Calculated properties

When Ge$_{2}$Sc$_{3}$SbSe$_{4}$Te$_{4}$ (C222, no. 21) is calculated with PET-OMat-S (machine-learned potential), the formation energy from the elements is -0.74 eV atom⁻¹.
When Mo2AsP (Pmc21) is calculated with PET-MAD-S 1.6 (machine-learned potential), the formation energy from the elements is -0.42 eV atom⁻¹.
We ran DFT (PBE) on HfNbZr$_{4}$Ti$_{2}$Si$_{8}$ (Pm, no. 6) and found that its formation energy from the elements is -0.83 eV atom⁻¹.
We ran DFT (PBE) on spinel cobalt rhodite (remark: doubtful: it includes the strain energy of another functional's geometry) and found that its formation energy from the elements is -0.82 eV atom⁻¹.
When 1T-niobium diselenide is calculated with DFT-LDA (remark: doubtful: it includes the strain energy of another functional's geometry), the formation energy from the elements is -0.87 eV atom⁻¹.
We ran DFT (PBEsol) on AlTaCSi (R3m, no. 160) and found that its formation energy from the elements is -0.24 eV atom⁻¹.
We ran optB86b-vdW on Ta$_{3}$Ge$_{4}$Si$_{2}$ (C2, no. 5) (remark: doubtful: it includes the strain energy of another functional's geometry) and found that its formation energy from the elements is -0.30 eV atom⁻¹.
We ran DFT (PBE) on InGaO$_{3}$ (Pna2$_{1}$, no. 33) and found that its formation energy from the elements is -1.64 eV atom⁻¹.
We ran r2SCAN meta-GGA on Si3Ge2Sn (Cm) and found that its formation energy from the elements is 0.10 eV atom⁻¹.
When W2MoTaN4 (P3m1) is calculated with DFT (PBE), the formation energy from the elements is -0.47 eV atom⁻¹.
When Cs$_{3}$CuO (P6$_{3}$/mmc, no. 194) is calculated with r2SCAN meta-GGA (remark: doubtful: it includes the strain energy of another functional's geometry), the formation energy from the elements is -0.51 eV atom⁻¹.
When MgAu2PbSn2 (R3m) is calculated with DFT (PBE) (remark: doubtful: it includes the strain energy of another functional's geometry), the formation energy from the elements is -0.21 eV atom⁻¹.
We ran SevenNet-l3i5 (machine-learned potential) on Hf$_{7}$TiC$_{5}$ (Cm, no. 8) and found that its formation energy from the elements is -0.81 eV atom⁻¹.
We ran MACE-MPA-0 (machine-learned potential) on perovskite YTiO3 (Pnma) and found that its formation energy from the elements is -3.36 eV atom⁻¹.
We ran DFT-LDA on Mg2GeSiN4 (P21) and found that its formation energy from the elements is -1.36 eV atom⁻¹.
When a sheet of W3MoSTe7 (Pm) (1 layer) is calculated with PBE+D3(BJ), the formation energy from the elements is -0.12 eV atom⁻¹.
We ran PET-OMat-S (machine-learned potential) on a two-dimensional (2D) nanosheet of GeC (germanium carbide) (P-6m2, no. 187) (1L) (remark: doubtful: it includes the strain energy of another functional's geometry) and found that its formation energy from the elements is 0.78 eV atom⁻¹.
When NaLi3Sb2Nb2O12 (R3) is calculated with PBE+rVV10L (remark: doubtful: it includes the strain energy of another functional's geometry), the formation energy from the elements is -2.16 eV atom⁻¹.
When a sheet of Ge2Sb4Se3Te5 (Cm) (1 layer) is calculated with r²SCAN+rVV10, the formation energy from the elements is -0.09 eV atom⁻¹.
We ran DFT-LDA on SnPtS4 (P2/m) and found that its formation energy from the elements is -0.56 eV atom⁻¹.
When NiSn4 (Ccce) is calculated with PET-OMat-S (machine-learned potential), the formation energy from the elements is -0.11 eV atom⁻¹.
We ran vdW-DF-cx on Na2TaNbO6 (R3) (remark: doubtful: it includes the strain energy of another functional's geometry) and found that its formation energy from the elements is -2.66 eV atom⁻¹.
When WMoN2 (P-3m1) is calculated with DFT-LDA (remark: doubtful: it includes the strain energy of another functional's geometry), the formation energy from the elements is -0.95 eV atom⁻¹.
When ordered HfSTe$_{0.25}$Se$_{0.75}$ (P1, no. 1) is calculated with PBE+D3(BJ) (remark: doubtful: it relaxed to a cell whose proportions differ from the given one's by over 8%), the formation energy from the elements is -1.45 eV atom⁻¹.
We ran DFT (PBEsol) on MgZn$_{2}$O$_{3}$ (P3m1, no. 156) and found that its formation energy from the elements is -1.86 eV atom⁻¹.
We ran DFT-LDA on WSSe (Pm, no. 6) (remark: doubtful: it includes the strain energy of another functional's geometry) and found that its formation energy from the elements is -0.80 eV atom⁻¹.
We ran PBE+D3(BJ) on Ti$_{2}$MoReS$_{8}$ (Pmm2, no. 25) and found that its formation energy from the elements is -1.04 eV atom⁻¹.
When ordered Zn$_{0.2}$Cd$_{0.8}$S$_{0.8}$Te$_{0.2}$ (I-4m2, no. 119) is calculated with PET-OMat-S (machine-learned potential), the formation energy from the elements is -0.61 eV atom⁻¹.
When a two-dimensional (2D) nanosheet of BiIn$_{2}$SbTe$_{6}$ (Cm, no. 8) (1L) is calculated with PBE+D3(BJ), the formation energy from the elements is -0.12 eV atom⁻¹.
We ran r²SCAN+D3(BJ) on a two-dimensional (2D) nanosheet of In$_{2}$Te$_{5}$ (diindium pentatelluride) (Cmc2$_{1}$, no. 36) (1L) and found that its formation energy from the elements is -0.21 eV atom⁻¹.
When beta-Ga2O3 (C2/m) is calculated with DFT (PBEsol), the formation energy from the elements is -1.94 eV atom⁻¹. When Ga2O3 (C2/m) is measured, the formation enthalpy is -1090 kJ/mol (monoclinic beta).
We ran MS2 on BiSbSTe$_{2}$ (R3m, no. 160) (remark: doubtful: it includes the strain energy of another functional's geometry) and found that its formation energy from the elements is -0.18 eV atom⁻¹.